Computed values

Ni3Pd4Co [P3m1]; PET-OMat-S (machine-learned potential); energy of formation: 0.08 eV per atom
Mg10La3BaSi6 [I4mm]; MACE-MPA-0 (machine-learned potential); energy of formation: -0.32 eV per atom
Al2CuCoRu2 [P4/mmm]; DFT-r2SCAN; energy of formation: -0.24 eV per atom
B3P2As [P3m1]; DFT-PBEsol; energy of formation: -0.28 eV per atom
C54 TiSi2; DFT (LDA) (remark: doubtful: it includes the strain energy of another functional's geometry); energy of formation: -0.66 eV per atom [lab value: formation enthalpy = -0.5904 eV/atom (powder, high-temperature calorimetry)]
Y2Zn2Pb [P4/mbm]; DFT-HSE06 (remark: doubtful: it includes the strain energy of another functional's geometry); energy of formation: -0.51 eV per atom
Al6RhRuNb4 [P-3m1]; PET-MAD-S 1.6 (machine-learned potential); energy of formation: -0.62 eV per atom
PdIrLa2 [Fm-3m]; SOGGA (remark: doubtful: it includes the strain energy of another functional's geometry); energy of formation: -0.58 eV per atom
Y9Al3SO2 [P-3m1]; SevenNet-0 (machine-learned potential); energy of formation: -1.24 eV per atom
AgF2 [I4/mcm]; MS0 (remark: doubtful: it includes the strain energy of another functional's geometry); energy of formation: -1.15 eV per atom [lab value: AgF2 (Pbca): formation enthalpy = -360.1 kJ/mol (at 298 K, from a thermochemical table)]
HgZn3Mg4F8 [R-3m]; r²SCAN+SOC (remark: doubtful: it includes the strain energy of another functional's geometry); energy of formation: -2.60 eV per atom
W2NiIr3Co2 [Pm]; AM05 (remark: doubtful: it includes the strain energy of another functional's geometry); energy of formation: -0.21 eV per atom
CrMo [Pm-3m]; vdW-DF-cx (remark: doubtful: it includes the strain energy of another functional's geometry); energy of formation: 0.06 eV per atom
Au4Pd [I4/m]; rMS-RPBEl (remark: doubtful: it includes the strain energy of another functional's geometry); energy of formation: -0.07 eV per atom
Ni4Co8WTaTi2 [Fmm2]; DFT-PBEsol; energy of formation: -0.29 eV per atom
SnGe3 [R-3]; DFT (LDA) (remark: doubtful: it includes the strain energy of another functional's geometry); energy of formation: 0.14 eV per atom
InGeBr3 [R-3]; MACE-MPA-0 (machine-learned potential) (remark: doubtful: it relaxed to a cell whose proportions differ from the given one's by over 8%); energy of formation: -0.78 eV per atom
Sc8Ir2Cu3AuIn2 [Pm]; SevenNet-l3i5 (machine-learned potential); energy of formation: -0.59 eV per atom
MgSrSi4 [P6/mmm]; WC (remark: doubtful: it includes the strain energy of another functional's geometry); energy of formation: -0.14 eV per atom
AlIn2Sb3 [Cm]; DFT-r2SCAN (remark: doubtful: it includes the strain energy of another functional's geometry); energy of formation: 0.03 eV per atom
SnPbBiLaO6 [R3]; DFT-r2SCAN; energy of formation: -2.02 eV per atom
AgGaOS [P21/c]; DFT-HSE06; energy of formation: -0.98 eV per atom
AuGaS2 [R-3m]; SevenNet-0 (machine-learned potential); energy of formation: -0.41 eV per atom
PtCo2Fe [I-4m2]; BEEF-vdW (remark: doubtful: it includes the strain energy of another functional's geometry); energy of formation: -0.09 eV per atom